formula; symmetry; system; expt.; theory; remark; result
BaBiFeO₆Sr; #216; +3.6% biaxial strain in the (001) plane; -; TPSS; not the ground state; maximum atom-resolved spin moment 2.645 μB
Li2La2Mn3O10; I4/mmm; -; -; PBE+U; -; maximum atom-resolved spin moment 3.120 μB
CeB₆ (cerium hexaboride); #221; -0.5% uniaxial strain along [111]; unstrained CeB6 (CaB6 type, Pm-3m): ordered moment 0.7 μB (for Ce, 1.3 K); GGA-PBE; -; "maximum atom-resolved spin moment 0.683 μB; strain energy 0.165 meV atom⁻¹; stress along the uniaxial loading direction (positive for tension) -0.968 GPa"
Rb2MnTe2; Ibam; at 2 GPa; -; GGA-PBE; -; maximum atom-resolved spin moment 4.787 μB
Ag₂Eu₂Pb; #136; -; -; PBE+U; -; maximum atom-resolved spin moment 6.760 μB
F₁₀TiTlV₂; #43; -; -; r²SCAN; -; maximum atom-resolved spin moment 2.060 μB
MgNiO₂; #166; -; -; GGA-PBE; -; maximum atom-resolved spin moment 1.551 μB
Co₂O₈S₃; #15; -; -; PBE+U; -; maximum atom-resolved spin moment 2.740 μB
IrNiRu; #156; -; -; GGA-PBEsol; doubtful; maximum atom-resolved spin moment 0.001 μB
MnPS₃ (manganese thiophosphate); #12; -; ordered moment 4.43 μB (monoclinic layered, antiferromagnetic, for Mn, neutron powder diffraction); AM05; -; maximum atom-resolved spin moment 4.205 μB
CsMnCl3; R-3m; -3% uniaxial strain along [1-100]; -; GGA-PBE; not the ground state; maximum atom-resolved spin moment 4.821 μB
GdPdRhSi₂; #129; -; -; PBE+U; -; maximum atom-resolved spin moment 6.910 μB
RbFeCl3; P63/mmc; -2% biaxial strain in the (0001) plane; unstrained RbFeCl3 (P63/mmc): ordered moment 2 μB (for Fe, 1.6 K, neutron powder diffraction); r²SCAN; -; "maximum atom-resolved spin moment 3.538 μB; strain energy 2.977 meV atom⁻¹; average of the two in-plane principal stresses (tension taken as positive) -1.012 GPa"
F₄KNaNi; #107; +2.4% biaxial strain in the (001) plane; -; PBE+U; -; maximum atom-resolved spin moment 1.850 μB
EuHg₂P₄; #70; -; -; PBE+U; -; maximum atom-resolved spin moment 6.760 μB
La2MnFeO6; P21/c; -; -; r²SCAN; -; maximum atom-resolved spin moment 4.020 μB